At the optB88-vdW level, the (10-10) surface plane of trigonal Li1 Sb1 Te2 (No. 164) (11.1 Å thin film) shows a specific surface energy of 0.4 J m-2.

At the PBEsol level, trigonal SrMg2FeH8 (strontium magnesium iron hydride) (No. 164) shows an E_form of -0.5 eV atom⁻¹.

At the r2SCAN level, the (100) surface plane of tetragonal Ni2B (nickel boride) (No. 140) (9.8 Å thin film) shows a specific surface energy of 3.0 J m-2.

At the r2SCAN level, a slab cut parallel to the (001) plane of NbC (niobium carbide) (ca. 9 Å thick) shows a theoretical VBM–CBM gap of 0.0 eV.

According to PBEsol, a substitutional Zr impurity at the Bi site (ZrBi) (site 1 of 2) in a sheet of Bi2 In1 Sb1 Te6 (substituted fraction x = 1/4) (remark: doubtful) has a net μ_spin per cell of 0.332 μB and a maximum local spin moment of 0.066 μB.

At the LDA level, Fe substituting for Nb in NbWS3Se (P3m1) (1 in 4) (remark: doubtful: it includes the strain energy of another functional's geometry) shows a substitution energy E_sub of 1.2 eV.

According to PBEsol+D3(BJ), the (110) surface of LiI (Fm-3m) (8.5 Å film) has an electron affinity χ of 2.1 eV. In the lab, LiI (Fm-3m) shows an electron affinity of 1.4 eV.

At the PBEsol level, the (001) surface plane of monoclinic intermetallic MnFe2Ni3 (No. 10) (12.2 Å thin film) shows an average DOS within approximately ±0.2 eV of the Fermi level of 1.049 states/eV per atom, a spin polarization near EF of -11.85 % and a maximum local spin moment of 2.827 μB.

According to optB88-vdW, rhombohedral Ge1 Sb2 Se4 (No. 160) has a theoretical largest gap near EF of 0.342 eV and a theoretical HOMO-LUMO energy gap ΔEHL of 0.342 eV.

At the PBE+D3(BJ) level, trigonal I1 P1 Zr1 (No. 156) shows an elastic tensor component C13 of 8.39 GPa, an elastic tensor component C33 of 50.66 GPa, an elastic tensor component C44 of 14.91 GPa and a Poisson's ratio (Voigt–Reuss–Hill average) of 0.205.

According to PBE, monoclinic ScTaO4 (scandium tantalum oxide) (No. 7) has an E_form of -3.2 eV atom⁻¹.

At the r2SCAN level, a substitutional Au impurity at the Pd site (AuPd) in pyrite-type PdAs2 (substituted fraction x = 1/8) shows an a of 6.052 Å, an average bond length at the dopant site (6 nearest neighbors) of 2.583 Å and an atomic volume change ΔΩ/Ω0 of 1.203 %.

At the PBEsol level, monoclinic Ge3 N8 Si1 Sn2 (No. 6) shows a mean bond length at the Si site for 4-fold coordination of 1.774 Å and a mean bond length at the Sn site for 4-fold coordination of 2.019 Å.

At the PBE level, a slab cut parallel to the (001) plane of Sc2AlN3 (scandium aluminum nitride) (ca. 13 Å thick) shows an electron affinity χ of 2.9 eV.

At the PET-OMat-S (machine-learned potential) level, triclinic Al1 As3 Ga4 In1 P3 (No. 1) shows a polycrystalline longitudinal sound velocity of 5.123 km/s, an isotropic aggregate VS of 2.955 km/s and a ΘD (elastic) of 342.8 K.

At the LDA level, trigonal CuNiSe2 (copper nickel selenide) (No. 156) shows an average DOS within approximately ±0.4 eV of the Fermi level of 0.560 states/eV per atom.

According to PBEsol, a substitutional Sb impurity at the Si site (SbSi) in hexagonal Ge3 N8 Si3 (No. 174) (substituted fraction x = 1/6) has an a of 7.859 Å, a c-axis length of 3.068 Å, an average bond length at the dopant site (4 nearest neighbors) of 2.042 Å and an atomic volume change ΔΩ/Ω0 of 4.062 %.

At the rigid-ion Morse (force field) level, rhombohedral ScAlO3 (scandium aluminum oxide) (No. 161) shows an average volume per atom of 10 Å³/atom. In the lab, ScAlO3 (Pnma) shows a volume of 9.30 Å³/atom (diffraction).

At the SevenNet-l3i5 (machine-learned potential) level, the (10-10) surface plane of anti-NiAs-type NbN (7.8 Å thin film) shows a specific surface energy of 2.0 J m-2.

According to PBE+D3(BJ), a two-dimensional crystal of trigonal Br1 P1 V1 (No. 156) (3 ML) (remark: doubtful) has a work function of 5.1 eV.

At the HSE06@PBE level, chalcopyrite AgGaS2 (I-42d) shows a theoretical VBM–CBM gap of 2.1 eV. Experimentally, it has a band gap of 2.62 eV (298 K).

According to PBE, F substituting for O (next to 3 Ni) in Ni3Zn2O8 (P63mc) (1 in 16) (remark: doubtful: the moment doesn't fit the electron count, so bands are partly filled on this k-mesh) has a net μ_spin per cell of 2.124 μB and a maximum local spin moment of 0.444 μB.

According to PBE+D3(BJ), a two-dimensional crystal of rhombohedral Sb2 Se1 Te2 (No. 160) (3 ML) (remark: doubtful) has an electron affinity χ of 4.1 eV.

According to RPBE, TiNbO4 (Cmmm) (remark: doubtful: it includes the strain energy of another functional's geometry) has an E_form of -2.6 eV atom⁻¹.